DFT results

Experimentally, unstrained SrCO3 (Pnma) has a volume of 12.76 Å³/atom (diffraction). We ran MACE-MPA-0 (machine-learned potential) on SrCO<sub>3</sub> (space group No. 160) (-1% [1-100] uniaxial strain) and found that its V/N is 13.6 Å³ per atom.